We ran SevenNet-0 (machine-learned potential) on MnTl2GeTe4 (I-42m, #121) ((001) biaxial strain, ε = -1.2%) and found that its mean atomic volume is 32.0 Å^3/atom. As measured, unstrained MnTl2GeTe4 (I-42m) has a volume of 30.70 Å³/atom (175 K, diffraction).